InGaMgO4 (space group R3m) / PBEsol / theoretical minimum direct band gap: 2.210 eV
HfS2, neutral Hf vacancy in a sheet, 36-atom cell / PBEsol / separation of the outermost nuclei along the surface normal: 2.924 Å / mean outward relaxation of the nearest neighbours around the defect: -0.093 Å / maximum host-atom displacement: 0.114 Å
Al3NP2 (space group Pm, monoclinic) / MACE-MPA-0 (machine-learned potential) / volume: 16.6 Å^3/atom
Al5GaN6 (space group P31m, trigonal), (10-10) slab, 14.1 Å thick film / LDA / theoretical electronic band gap: 3.05 eV
boron nitride (BN) (space group Fmm2, orthorhombic), 2D sheet, layer count 3 / LDA / ionization potential: 6.00 eV
Hf2SnGeO8 (space group Immm, orthorhombic) / LDA / directionally averaged hole effective mass (harmonic mean): 1.605 mₑ / shear modulus (VRH average): 104.8 GPa / Hill-averaged Young's modulus: 273.2 GPa / maximum phonon frequency at Γ (simulation cell): 804.4 cm^-1 / enthalpy of mixing ΔH_mix from the Cmmm end members HfGeO4 and HfSnO4: 3.700 meV per atom / Poisson's ratio (Hill): 0.303
PtSeTe (space group P3m1, trigonal), 2D sheet, 1 layer thick / PBE+D3(BJ) / cleavage energy Ecl: 0.86 J m-2
4H-germanium, (10-10) slab, film thickness: 13.9 Å, termination: H / r²SCAN / surface energy referenced to the bulk and molecular H2: 0.316 J m-2
Sn4S3Se2Te3 (space group Pm, monoclinic) / PBE+D3(BJ) / cell parameter a: 6.646 Å / unit cell dimension b: 3.854 Å / cell length c: 12.43 Å
WMoSe2Te2 (space group P-6m2, hexagonal), neutral W_i, 24-site supercell, all Δμ = 0 relative to the elemental phases / PBE (remark: doubtful: it includes the strain energy of another functional's geometry) / defect formation enthalpy ΔHf: 4.73 eV
Co2Cu (space group I4/mmm) / SevenNet-l3i5 (machine-learned potential) / heat of formation: 0.04 eV/atom
WSeTe, neutral W vacancy in a sheet, 36-atom cell / PBEsol / highest spin moment of any atom: 0.109 μ_B
VMn2Al (space group Fm-3m, cubic) / r²SCAN (remark: doubtful) / cell parameter a: 6.059 Å; vs lab value: a = 5.897 Å (L2_1)
stannic sulfide (SnS2) (space group Fd-3m, cubic), (0 0 1) slab, 5.2 Å thick film / PBE+D3 / CBM depth below vacuum: 4.55 eV; vs lab value: SnS2 (2H polytype, hexagonal layered, P-3m1): electron affinity = 4.16 eV (single crystal, (001) face, 300 K, IPES and XPS secondary electron cut-off)
LaY (space group R3m, rhombohedral), (11-20) slab, 5.5 Å thick film / PBE / average DOS within approximately ±0.2 eV of the Fermi level: 2.127 states/eV per atom
HgTe (space group P3221), (10-10) surface, 15.1 Å film / HSE06@PBE / theoretical minimum direct band gap: 1.381 eV; vs lab value: bulk HgTe (zincblende, F-43m): band gap = 0.0 eV (298 K, zero-gap, direct)